- ZnMoN₂ (P6₃/mmc), (112̄0) surface plane, 7.2 Å thin film: HISS electron affinity χ 3.35 eV
- baryte (BaSO₄), (001) surface plane, 7.1 Å thin film: r2SCAN+D3(BJ) electron affinity χ 0.91 eV
- KAs2 (C2/m), (010) surface, 10.9 Å film: hybrid DFT (HSE06) electron affinity χ 3.00 eV
- InAl3PAs3 (R3m), (11-20) surface, 4.1 Å film: HISS electron affinity χ 3.47 eV
- GaAlS2Se (Cm), (010) surface, 7.5 Å film: HISS electron affinity χ 3.61 eV
- MgHfAs₂, (112̄0) slab, approximately 8 Å thick, indexed in the ordered unit cell, with P on the outermost As sites: DFT (r2SCAN) electron affinity χ 4.02 eV
- Cu2SiS3 (Cmc21), (100) surface, 5.4 Å film: mBEEF electron affinity χ 3.56 eV
- Al₂BAs₃ (Imm2), (010) surface plane, 22.8 Å thin film: optPBE-vdW electron affinity χ 4.14 eV
- In2PBi (I-42d), (110) surface, 6.7 Å film: DFT (PBEsol) electron affinity χ 4.48 eV
- InAlPAs (Pmn2₁), (100) surface plane, 8.2 Å thin film: WC electron affinity χ 4.03 eV
- InAl₃P₂As₂ (R3m), (112̄0) surface plane, 8.0 Å thin film: DFT (PBEsol) electron affinity χ 4.27 eV
- Rb₄BeP₂, (112̄0) slab, ≈9-Å-thick layer, indices in the ordered crystal's lattice basis: PBEsol+D3(BJ) electron affinity χ 2.22 eV
- LaSF (P6̄m2), (112̄0) surface plane, 4.1 Å thin film: vdW-DF-cx electron affinity χ 4.95 eV
- CdGeN₂ (Pna2₁), (010) surface plane, 3.4 Å thin film: hybrid DFT (HSE06) electron affinity χ 3.75 eV
- Mg2Zn3SSe4 (Imm2), (100) surface, 8.0 Å film: HISS electron affinity χ 3.22 eV
- PdTeO3 (P21/m), sheet, 1 layer: mTASK electron affinity χ 2.75 eV
- KCO2H (Cmcm), (100) surface, 11.7 Å film: DFT (PBEsol) electron affinity χ 2.60 eV
- InAlS2 (Ima2), (010) surface, 13.5 Å film: hybrid DFT (HSE06) electron affinity χ 3.51 eV
- rock salt SnSe (Fm3̄m), (001) surface plane, 14.9 Å thin film: PBEsol+SOC electron affinity χ 4.01 eV; vs experiment: SnSe (orthorhombic (GeS-type, Pnma)): electron affinity = 4.03 eV ((100) face, photoemission plus optical absorption)
- BiNbO₄ (C2/c), (010) surface plane, 16.8 Å thin film: r2SCAN+D3(BJ)-ATM electron affinity χ 4.71 eV
- Sb₂STe₂, neutral vacancy on the S sublattice (6-fold site) in a sheet, periodic cell with 40 atoms: TASK (remark: doubtful: the cells may differ in a second way, such as a distortion that only some of them made, so their differences needn't come from the stated change) electron affinity χ 3.94 eV
- ordered Ge₀.₈Si₀.₂ (C2/m), (100) surface plane, 11.5 Å slab, dangling bonds saturated with H: vdW-DF electron affinity χ 3.59 eV
- LuSbI₆ (C2), 2D form, 2-layer-thick film: r2SCAN+D3(BJ) electron affinity χ 3.51 eV
- SrTa2O6 (P-31m), (11-20) surface, 5.3 Å film: DFT (r2SCAN) electron affinity χ 1.99 eV
- CsAu2P (Cmcm), (110) surface, 8.7 Å film: HSE12 electron affinity χ 2.35 eV
- PtTeCl₂, neutral vacancy on the Te sublattice in a sheet, periodic cell with 32 atoms: hybrid DFT (HSE06) electron affinity χ 4.64 eV
- SrCaNF (R3m), (112̄0) surface plane, 5.4 Å thin film: r2SCAN+SOC electron affinity χ 1.99 eV
- TlF (Pmmn), (010) surface plane, 8.9 Å thin film: DFT (PBEsol) electron affinity χ 2.77 eV
- K₂NaNbSe₄, (100) slab, approximately 12 Å thick, indexed in the ordered unit cell, with Te on the outermost Se sites: HISS+SOC electron affinity χ 3.98 eV
- WTiO4 (P21212), (010) surface, 9.9 Å film: DFT (r2SCAN) electron affinity χ 4.61 eV
- Ba₄AsBr₅ (Immm), (100) surface plane, 9.7 Å thin film: WC electron affinity χ 2.03 eV
- NaTaBr6 (C2/m), sheet, 2 layers: r2SCAN+D3(BJ) electron affinity χ 4.99 eV